Computed values

orthorhombic calcium yttrium selenide (CaY2Se3) [Immm, no. 71]
functional: r²SCAN
field gradient Vzz (Ca): -0.42 ×10²¹ V/m²
field gradient's asymmetry (Ca): 0.01
quadrupole coupling size (Ca): 0.410 MHz
highest NQR line (Ca): 0.088 MHz
field gradient Vzz (Y): 0.63 ×10²¹ V/m²
field gradient's asymmetry (Y): 0.51

triclinic zinc iron vanadium oxide (Zn2FeV3O11) [P-1, no. 2]
functional: r2SCAN+U
volume: 12.2 Å³/atom

C4H10AuO2PSe2 [Iba2]
functional: r2SCAN+rVV10
elastic constant (C11): 28.4 GPa
elastic constant (C12): 8.1 GPa
elastic constant (C13): 7.8 GPa
elastic constant (C22): 16.8 GPa
elastic constant (C23): 9.4 GPa
elastic constant (C33): 22.1 GPa

monoclinic lanthanum diphosphide [P2_1/c, no. 14]
functional: r²SCAN
mean electron effective mass: 0.40 m_e

TiCuAg [P4/nmm]
functional: r²SCAN
shear modulus: 45.3 GPa
Young's modulus: 121 GPa
Poisson ratio: 0.34
density: 7.94 g/cm³
hydrostatic bulk modulus: 124 GPa
universal anisotropy index: 1.4

orthorhombic calcium titanate [Cmcm, no. 63]
functional: r²SCAN
mean Bader charge (Ca): 1.61 e
mean Bader charge (Ti): 2.34 e
mean Bader charge (O): -1.32 e

MgAs2O6 [P-31m]
functional: r2SCAN shifted to the HSE06 gap
refractive index at 589 nm (across c): 1.88
refractive index at 589 nm (along c): 1.80

monoclinic lanthanum copper manganese selenide (LaCuMnSe3) [P2_1/m, no. 11]
functional: r2SCAN shifted to the HSE06 gap
refractive index at long wavelengths: 2.85
electronic permittivity: 8.11
refractive index at 589 nm: 3.23
birefringence at long wavelengths: 0.112
birefringence at 589 nm: 0.086
onset of direct absorption at 1 per μm: 1.94 eV

tetragonal Mo-Co-Ru compound MoCo2Ru [P4/mmm, no. 123]
functional: r²SCAN
absorption of a small sphere in water (400 to 700 nm): 6.8 μm²/μm³
absorption of a small sphere in water (700 to 1350 nm): 2.4 μm²/μm³

orthorhombic V-Ru-Ir compound VRuIr [Cmcm, no. 63]
functional: r²SCAN
quadrupole coupling size (Ru): 21.4 MHz
highest NQR line (Ru): 6.29 MHz

tetragonal Sr-Zn-Al compound Sr5Zn4Al [P4/mmm, no. 123]
functional: r²SCAN
states at the Fermi level: 0.65 per eV per atom

monoclinic C5H7N9 [Pc, no. 7]
functional: r2SCAN+rVV10
electron density of states mass: 5.3 m_e
effective density of conduction states at 300 K: 3e+20 per cm³
distance to the next conduction band: 0.11 eV
hole mass: 11 m_e
hole density of states mass: 13 m_e
effective density of valence states at 300 K: 1.2e+21 per cm³

tetragonal lanthanum nickel copper carbide (La2NiCuC) [P4/mmm, no. 123]
functional: r²SCAN
volume: 20.6 Å³/atom

ZrIrPd2 [P4/mmm]
functional: r²SCAN
elastic constant (C11): 322 GPa
elastic constant (C12): 182 GPa
elastic constant (C13): 155 GPa
elastic constant (C33): 319 GPa
elastic constant (C44): 119 GPa
elastic constant (C66): 125 GPa

tetragonal W-Pd-Cu compound WPd6Cu [P4/mmm, no. 123]
functional: r²SCAN
shear modulus: 80.4 GPa
Young's modulus: 213 GPa
Poisson ratio: 0.32
density: 12.7 g/cm³
hydrostatic bulk modulus: 201 GPa
universal anisotropy index: 0.66

rhombohedral Na3ThC4O12 [R32, no. 155]
functional: r²SCAN
energy above hull: 69 meV/atom
cohesive energy: 5.64 eV/atom
density: 3.64 g/cm³
formation energy with spin-orbit coupling: -1.953 eV/atom

Ca3Ni4Ge4 [Immm]
functional: r²SCAN
reflectance (450 nm): 47 %
reflectance (550 nm): 52 %
reflectance (633 nm): 58 %
reflectance (650 nm): 58 %

trigonal yttrium platinum oxide (YPt2O6) [P-31m, no. 162]
functional: r²SCAN
plasma frequency: 1.41 eV
rms Fermi velocity: 1.32 ×10⁵ m/s
resistivity times mean free path: 34.2 ×10⁻¹⁶ Ω m²
lowest plasma frequency: 1.15 eV
highest plasma frequency: 1.81 eV
resistivity times mean free path along best axis: 21.1 ×10⁻¹⁶ Ω m²

paraelectric barium aluminate
functional: HSE06
calculated least direct gap: 5.76 eV
calculated band gap with spin-orbit coupling: 5.61 eV
lab value: BaAl2O4 (P63): band gap = 5.8 eV (approximate), optical gap = 6.5 eV (roughly, at 10 K, by ultraviolet excitation spectroscopy, on a powder)

LiScNiSn [F-43m]
functional: r²SCAN
nearest neighbours (Li–Sc): 2.72 Å
nearest neighbours (Li–Sn): 2.72 Å
nearest neighbours (Sc–Ni): 2.72 Å

orthorhombic La3GeC [Pmc2_1, no. 26]
functional: r²SCAN
electrons per atom (filled shells, La 5d): 2.0
electrons per atom (filled shells, La 4f): 0.2
band centre from the Fermi level (filled shells, La 4f): -1.48 eV
electrons per atom (filled shells, Ge 4s): 1.5
band centre from the Fermi level (filled shells, Ge 4s): -7.86 eV
electrons per atom (filled shells, Ge 4p): 3.1

monoclinic gallium tantalate [C2/m, no. 12]
functional: HSE06
calculated least direct gap: 6.13 eV
calculated band gap with spin-orbit coupling: 5.82 eV
calculated least direct gap with spin-orbit coupling: 6.08 eV
lab value: GaTaO4 (P2/c): band gap = 4.61 eV (powder, diffuse reflectance)

Ca2Au2Zn15 [R-3m]
functional: r²SCAN
shear modulus: 40.2 GPa
Young's modulus: 104 GPa
Poisson ratio: 0.29
density: 7.87 g/cm³
hydrostatic bulk modulus: 84.4 GPa
universal anisotropy index: 0.27

orthorhombic cesium indium oxide (CsIn3O5) [Pnma, no. 62]
functional: r²SCAN
mean Bader charge (Cs): 0.85 e
mean Bader charge (In): 1.90 e
mean Bader charge (O): -1.31 e